Simulation summary

1. β-lutetium pyrosilicate: DFT (PBE) density 6.07 g/cm³, energy above competing phases -22 meV/atom, cohesive energy 6.76 eV/atom [measured: density 6.23 g/cm³ (thortveitite type, monoclinic)]
2. AcGdO3 (Pnma): PBEsol, Reuss's bound at 300 K Reuss bulk modulus at 300 K by PBEsol 129 GPa
3. Au2Hg3S4 (I222): r2SCAN+rVV10 bulk modulus 38 GPa
4. BeV2O6 (I4/mmm), temperature: 800: PET-OMAD corrected by PBEsol, by classical dynamics mean linear thermal expansion from 300 K to 800 K in dynamics under a potential corrected by DFT -10.6 10⁻⁶/K
5. orthorhombic TlF (Pbcm): DFT (r2SCAN) volume 21.9 Å³ per atom [measured: volume 21.68 Å³/atom (diffraction)]
6. ordered Cs0.5K0.5AuCl3 (I-4m2): r2SCAN+rVV10 net moment 0.00 μB per atom
7. OsCrSr2O6 (R-3): hybrid DFT (HSE06) band gap by HSE06 2.25 eV
8. Na2Ag5F8 (C2/m): DFT (r2SCAN) density 5.57 g/cm³, cohesive energy 3.20 eV/atom
9. NpSe3 (P21/m): r2SCAN+rVV10 (remark: the magnetic order is undecided) net moment 0.00 μB per atom
10. Pd4Sr2H (F-43m): DFT (r2SCAN) density 7.79 g/cm³, cohesive energy 3.80 eV/atom, states at Fermi level 0.332 per eV per atom
11. actinium oxychloride (AcOCl) (P4/nmm): r2SCAN+rVV10 bulk modulus 76 GPa
12. antimony(III) oxyfluoride (SbOF) (Pca2_1): DFT (r2SCAN) density 5.27 g/cm³, energy above competing phases 31 meV/atom, cohesive energy 3.97 eV/atom